We ran r²SCAN+rVV10 on the (100) surface of RuB2 in Pmmn (7.1 Å film) and found that its calculated band gap E_g is 0.0 eV. In experiments on bulk RuB2 (Pmmn), the band gap is 0 eV (a metal, no gap).
When MoTi4 in P2_1/m, monoclinic is calculated with vdW-DF-cx, the calculated band gap E_g is 0.0 eV.
We ran rSCAN on AlGaPAs in Cm, monoclinic and found that its calculated band gap E_g is 1.7 eV.
When Al2Pt3Nb in P4/mmm, tetragonal is calculated with HSEsol+SOC, the calculated band gap E_g is 0.0 eV.
When the NiPtCoFe (100) surface in I-4m2, tetragonal (d_slab = 3.7 Å) is calculated with HISS, the calculated band gap E_g is 0.0 eV.
When the PdRhLa4 (101) surface in P4/mcc, tetragonal (d_slab = 4.7 Å) is calculated with DFT (PBEsol), the calculated band gap E_g is 0.0 eV.
When the MgC2 (100) surface in P4_2/mnm, tetragonal (d_slab = 7.8 Å) is calculated with HISS, the calculated band gap E_g is 4.3 eV.
When Cd2Ag4SiGeS8 in Pm, monoclinic is calculated with DFT (PBEsol), the calculated band gap E_g is 0.8 eV.
We ran HSE06 hybrid DFT on the Mo3W2Nb4 (11-20) surface in P-3m1, trigonal (d_slab = 6.8 Å) and found that its calculated band gap E_g is 0.0 eV.
When GaCuZnBeSe4 in I-4, tetragonal is calculated with DFT (PBEsol), the calculated band gap E_g is 1.1 eV.
When the CdMg2Se2Te (100) surface in Cmc2_1, orthorhombic (d_slab = 6.5 Å) is calculated with PBEsol+D3, the calculated band gap E_g is 2.5 eV.
When InCu2Zr5 in I4/mmm, tetragonal is calculated with r2SCAN meta-GGA, the calculated band gap E_g is 0.0 eV.
When the AlNiYb (10-10) surface in P-62m, hexagonal (d_slab = 17.1 Å) is calculated with HSEsol, the calculated band gap E_g is 0.0 eV.
When W2Co3Cu3 in R32 is calculated with TASK, the calculated band gap E_g is 0.0 eV.
When GaInBP3 in Cm, monoclinic is calculated with DFT-LDA, the calculated band gap E_g is 0.4 eV.
When a (100) thin film of V3C (≈8 Å thick, V → W substitution at the outermost V sites) is calculated with HSE06 hybrid DFT, the calculated band gap E_g is 0.0 eV.
We ran B1WC on Ga4Tl4S6TeSe in Cm, monoclinic and found that its calculated band gap E_g is 1.4 eV.
We ran HSEsol on Zr2Si in P-62m, hexagonal and found that its calculated band gap E_g is 0.0 eV. In experiments on Zr2Si (tetragonal, I4/mcm), the band gap is 0 eV (metallic, no gap).
We ran DFT (PBEsol) on the V2O3 (100) surface in C2/m, monoclinic (d_slab = 5.0 Å) and found that its calculated band gap E_g is 0.0 eV. In the lab, bulk V2O3 (phase not stated) shows a band gap of 0.6 eV (approximate, insulating phase below about 150 K).
When the (100) surface of ScRuPtSn in I-4m2 (4.3 Å film) is calculated with HSE06 hybrid DFT, the calculated band gap E_g is 0.0 eV.
When the ordered Ba0.5Sr0.5 (10-10) surface in P-3m1, trigonal (d_slab = 3.7 Å) is calculated with WC, the calculated band gap E_g is 0.0 eV.
When the NiCrSrP2 (100) surface in I-4m2, tetragonal (d_slab = 3.8 Å) is calculated with HSE06 hybrid DFT, the calculated band gap E_g is 0.0 eV.
When the (10-10) surface of WCoGe in P-62m (5.2 Å film) is calculated with HSE12s, the calculated band gap E_g is 0.0 eV.
We ran HSE06 hybrid DFT on the AlGaSSe2 (010) surface in Cc, monoclinic (d_slab = 23.0 Å) and found that its calculated band gap E_g is 3.1 eV.
When the (010) surface of YHOSe in P21/m (13.8 Å film) is calculated with HSE06 hybrid DFT, the calculated band gap E_g is 3.4 eV.
We ran GFN1-xTB (tight binding) on SiC in Cmc2_1, orthorhombic and found that its calculated band gap E_g is 2.3 eV. In experiments on SiC (α, P63mc), the band gap is 3.0 eV (300 K).
When Al12Ti in Im-3, cubic is calculated with HSE06 hybrid DFT, the calculated band gap E_g is 0.0 eV.
We ran DFT (PBEsol) on the NiMg2Si (10-10) surface in P6_3/mmc, hexagonal (d_slab = 10.6 Å) and found that its calculated band gap E_g is 0.0 eV.
When CoNiAl2 in P4/mmm is calculated with r2SCAN meta-GGA, the calculated band gap E_g is 0.0 eV.
When the Rh2KP2 (101) surface in I4/mmm, tetragonal (d_slab = 11.1 Å) is calculated with HSE06 hybrid DFT, the calculated band gap E_g is 0.0 eV.
When the (010) surface of Sr2SnO2S2 in C2/m (7.6 Å film) is calculated with HSE06 hybrid DFT, the calculated band gap E_g is 3.1 eV.
We ran DFT (PBEsol) on the Tl2MgSiSe4 (100) surface in I-42m, tetragonal (d_slab = 11.9 Å) and found that its calculated band gap E_g is 0.8 eV.